Simulation summary

- V-Cr-Ni compound VCrNi8 (P4/m), ε_biax = -1.2% in the (001) plane: DFT (PBEsol) computed electronic band gap 0.00 eV
- La2SbSe (P4/mmm): hybrid DFT (HSE06) computed electronic band gap 0.00 eV
- Ba2Nb2O7 (barium niobium oxide) (C2/m), under 4 GPa: AM05 (remark: doubtful: it relaxed to a cell whose proportions differ from the given one's by over 8%) computed electronic band gap 4.14 eV
- Ag2HgGeSe2Te2 (Fmm2): PBEsol+D3(BJ) computed electronic band gap 0.00 eV
- Ta-Au compound Ta4Au (I4/m), (110) biaxial strain, ε∥ = +2%, ε⊥ = 0: hybrid DFT (HSE06) computed electronic band gap 0.00 eV
- In4GaAsBi4 (Imm2): DFT (LDA) computed electronic band gap 0.00 eV
- Cs3AuBr2 (cesium gold bromide) (I4/mmm): DD-RSH-CAM computed electronic band gap 4.59 eV
- Cd5ZnSeS3Te2 (Cm), -3% biaxial strain in the (010) plane: r²SCAN+D4 computed electronic band gap 1.18 eV
- Y-Li-Au compound YLiAu4 (R3m): HSEsol computed electronic band gap 0.00 eV
- Cs2Sb2STe3 (P1): DSH computed electronic band gap 2.34 eV
- AlSnTe3 (P-31m), +2% biaxial strain in the (0001) plane, other dimensions held: LMBJ computed electronic band gap 0.58 eV
- ScHfB4 (scandium hafnium boride) (Immm): HISS computed electronic band gap 0.00 eV
- AuS2 (gold sulfide) (Pa-3): hybrid DFT (HSE06) computed electronic band gap 0.00 eV
- HfTaGe4 (hafnium tantalum germanide) (C2/m): hybrid DFT (HSE06) computed electronic band gap 0.00 eV
- BaSr3Ag4Sb4 (barium strontium silver antimonide) (C2/m): GW (G0W0 from r²SCAN) computed electronic band gap 0.42 eV
- Gd3ScO (gadolinium scandium oxide) (Pm-3m), under 4.5 GPa: hybrid DFT (HSE06) (remark: not the ground state) computed electronic band gap 0.00 eV
- CdZnSSe (R3m), uniaxial strain ∥ [0001]: -3%: hybrid DFT (HSE06) computed electronic band gap 1.78 eV; vs expt.: Cd0.5Zn0.5S0.5Se0.5 (wurtzite, P63mc): band gap 2.45 eV (film, 300 K, optical transmission)
- CaIr2SiGe (I4mm), ε_biax = +2% in the (100) plane: LAK computed electronic band gap 0.00 eV
- Ta-W compound TaW6 (R-3m): hybrid DFT (HSE06) computed electronic band gap 0.00 eV
- BaCO3 (R3m): OFR2 computed electronic band gap 4.65 eV
- La6Al2O (lanthanum aluminum oxide) (Fm-3m): hybrid DFT (HSE06) computed electronic band gap 0.00 eV
- BTaO4 (F-43m): hybrid DFT (HSE06) computed electronic band gap 6.41 eV
- RaSrSTe (R3m), +3% [0001] uniaxial strain, lateral dimensions fixed: MS-B86bl computed electronic band gap 2.15 eV
- Na3AsSe4 (I-42m), on the lattice of Na3SbSe4: hybrid DFT (HSE06) computed electronic band gap 2.35 eV
- InPO4 (I-4): DFT (r2SCAN) computed electronic band gap 4.09 eV; vs expt.: InPO4 (orthorhombic, Cmcm): band gap 4.5 eV
- SrCaCdI6 (strontium calcium cadmium iodide) (P312): PBE0 computed electronic band gap 4.24 eV
- ordered Pt2Ge0.5Si0.5 (P4/mmm): PBEsol+SOC computed electronic band gap 0.00 eV
- CuAlS2 (copper aluminum sulfide) (P4_2/m): DFT (r2SCAN) computed electronic band gap 3.10 eV; vs expt.: CuAlS2 (I-42d): band gap 3.5 eV (optical absorption and thermoreflectance)
- Ga2NP (R3m), uniaxial strain ∥ [1-100]: -2%: DFT (PBEsol) computed electronic band gap 0.00 eV
- marcasite-type RuSb2: DFT (r2SCAN) (remark: doubtful: the gap is so narrow that the bands may be crossed or inverted) computed electronic band gap 0.14 eV; vs expt.: band gap 0.33 eV (electrical transport)
- BeAg2TiS4 (beryllium silver titanium sulfide) (I-42m), -3% [100] uniaxial strain, lateral dimensions fixed: hybrid DFT (HSE06) computed electronic band gap 1.95 eV
- Cs2AsBr5 (I4mm): M06-SX computed electronic band gap 3.71 eV